Q: What does r²SCAN+rVV10 give for rhombohedral manganese bismuth telluride (space group R-3m)?
A: The formation energy per atom is -0.34 eV/atom.

Task: estimate the r²SCAN+rVV10 result for alpha-NaFeO2-type KBiSe2.
Answer: theoretical band gap 1.47 eV
When KBiSe2 (R-3m) is measured, the band gap is 1.09 eV (powder, diffuse reflectance).

Q: What does r²SCAN give for orthorhombic NaLiMn2Cl6 (space group Pmn2_1)?
A: The theoretical band gap is 3.80 eV.

Q: What does r²SCAN give for tetragonal Li2CoH4 (space group I4/mmm)?
A: The calculated density is 2.57 g/cm^3, the decomposition energy (negative if stable) is -70 meV per atom, the E_coh per atom is 2.80 eV/atom and the Fermi-level density of states is 0.10 per eV per atom.

Q: What does GGA-PBE give for rhombohedral Ba3Sc4O9 (space group R-3m)?
A: The magnetization M is 0.00 μB per atom.

Task: estimate the PBEsol+DMFT at 600 K, paramagnetic result for triclinic Li3Ni4MnO8 (space group P-1) (double counting: following, kelvin: 600).
Answer: band gap of the paramagnetic state from DMFT 0.5 eV, largest long-time local moment (z component, paramagnetic DMFT) 2.9 Bohr magnetons and largest equal-time local moment ⟨m_z²⟩^(1/2) from dynamical mean-field theory (DMFT) 3.11 Bohr magnetons

Q: What does r²SCAN give for hexagonal Hg3AsS4F (space group P6_3mc)?
A: The mean atomic volume is 24.6 A^3/atom.

Q: What does r²SCAN give for orthorhombic LuW2B4 (space group Immm)?
A: The mean atomic volume is 10.4 A^3/atom.

Task: estimate the HSE06 result for orthorhombic CaLu2O4 (space group Cmcm).
Answer: theoretical smallest direct gap 4.97 eV

Q: What does r²SCAN+rVV10 give for rhombohedral LiDyS2 (space group R-3m) (remark: 4f moments left out)?
A: The magnetization M is 0.00 μB per atom.

Q: What does r²SCAN+rVV10 give for YOBr (space group P4/nmm)?
A: The calculated density is 5.08 g/cm^3, the decomposition energy (negative if stable) is -109 meV per atom and the E_coh per atom is 6.16 eV/atom.

Task: estimate the r²SCAN+rVV10 result for PdTeSe4 (space group P-1).
Answer: formation energy per atom -0.10 eV/atom

Task: estimate the r²SCAN result for tetragonal TmMn2Ge2 (space group I4/mmm) (remark: 4f moments left out).
Answer: maximum local moment m_max 3.46 Bohr magnetons, magnetisation μ_0M 0.00 T, magnitude of the spin polarization at the Fermi level 0.0 % and magnetic energy difference ΔE = E_other − E_FM (lowest-energy other order) -46 meV per magnetic atom
In the lab, it shows an ordered moment of 6.63 μB (polycrystal, for Tm, 2 K, neutron powder diffraction).

Task: estimate the r²SCAN result for tetragonal Li5Cu10Al2Si3 (space group I4/mmm).
Answer: calculated density 5.64 g/cm^3, decomposition energy (negative if stable) 23 meV per atom, E_coh per atom 3.62 eV/atom and Fermi-level density of states 0.22 per eV per atom

Q: What does GGA-PBE give for hexagonal Li5Sb (space group P6/mmm)?
A: The mean atomic volume is 17.6 A^3/atom.

Task: estimate the r²SCAN result for tetragonal BaTc2As2 (space group I4/mmm).
Answer: calculated density 7.30 g/cm^3, E_coh per atom 4.69 eV/atom and Fermi-level density of states 0.515 per eV per atom

Task: estimate the r²SCAN result for LiNbO3-type nickel titanate.
Answer: maximum local moment m_max 1.59 Bohr magnetons, magnetisation μ_0M 0.00 T and magnetic energy difference ΔE = E_other − E_FM (lowest-energy other order) -14 meV per magnetic atom
Measurements on NiTiO3 (trigonal, R-3) find an ordered moment of 2.2 μB (for Ni, 4.2 K). Measurements on NiTiO3 (R-3) find a saturation moment per atom of 0.446 μB (in a saturating field, 1.5 K, pulsed-field magnetisation).

Q: What does HSE06 give for CaZnF4 (space group I41/a)?
A: The magnetization M is 0.00 μB per atom.

Q: What does r²SCAN+U+rVV10 fit to orders, Monte Carlo give for tetragonal KYCo2O5 (space group P4/mmm)?
A: The Néel point from a spin-model fit to magnetic orders is 864 K.

Task: estimate the derived from G0W0 with the Bethe-Salpeter equation (from r²SCAN) result for tetragonal RbMgP (space group P4/nmm).
Answer: theoretical optical bandgap mismatch relative to a target of 3.1 eV 0.46 eV

Task: estimate the G0W0 with the Bethe-Salpeter equation (from r²SCAN) result for orthorhombic rubidium peroxide (space group Immm).
Answer: theoretical E_g^opt (G0W0+BSE) 3.40 eV, lowest direct excitonic transition energy from G₀W₀ and the Bethe–Salpeter equation 3.44 eV and theoretical exciton binding energy included in the optical gap 1.09 eV

Task: estimate the r²SCAN result for Rb2NpF8 (space group I4/mmm).
Answer: formation energy per atom -3.20 eV/atom

Task: estimate the r²SCAN result for cubic HfFe5 (space group F-43m).
Answer: maximum local moment m_max 3.10 Bohr magnetons, magnetisation μ_0M 1.71 T, magnitude of the spin polarization at the Fermi level 34 % and magnetic energy difference ΔE = E_other − E_FM (lowest-energy other order) 185 meV per magnetic atom

Task: estimate the r²SCAN+U result for rhombohedral NaNiVF6 (space group R3).
Answer: calculated density 3.62 g/cm^3 and decomposition energy (negative if stable) 40 meV per atom

Task: estimate the r²SCAN result for hexagonal BaTi6S8 (space group P-6).
Answer: maximum local moment m_max 0.52 Bohr magnetons, magnetisation μ_0M 0.01 T, magnitude of the spin polarization at the Fermi level 28 % and magnetic energy difference ΔE = E_other − E_FM (lowest-energy other order) -3 meV per magnetic atom

Q: What does r²SCAN+U+rVV10 give for Mg2Mn2AsBr5 (space group P-3m1)?
A: The maximum local moment m_max is 4.49 Bohr magnetons, the magnetisation μ_0M is 0.00 T and the magnetic energy difference ΔE = E_other − E_FM (lowest-energy other order) is -181 meV per magnetic atom.

Task: estimate the r²SCAN result for tetragonal LiRuGe (space group P4/nmm).
Answer: formation energy per atom -0.25 eV/atom

Task: estimate the r²SCAN+rVV10 result for tetragonal CdGaAlTe4 (space group I-4).
Answer: calculated density 5.36 g/cm^3 and E_coh per atom 3.07 eV/atom

Q: What does r²SCAN+rVV10 give for tetragonal BaPdAl2Sn (space group P4/nmm)?
A: The mean atomic volume is 23.7 A^3/atom.

Task: estimate the r²SCAN+U result for triclinic lithium vanadyl phosphate (space group P-1).
Answer: magnetization M 0.00 μB per atom

Task: estimate the r²SCAN+U fit to orders, Monte Carlo result for Mg2MnWO6 (space group R3) (transition: Néel).
Answer: Néel point from a spin-model fit to magnetic orders 5 K

Task: estimate the r²SCAN result for tetragonal BaCu2Si2 (space group P4/nmm).
Answer: theoretical band gap 0.00 eV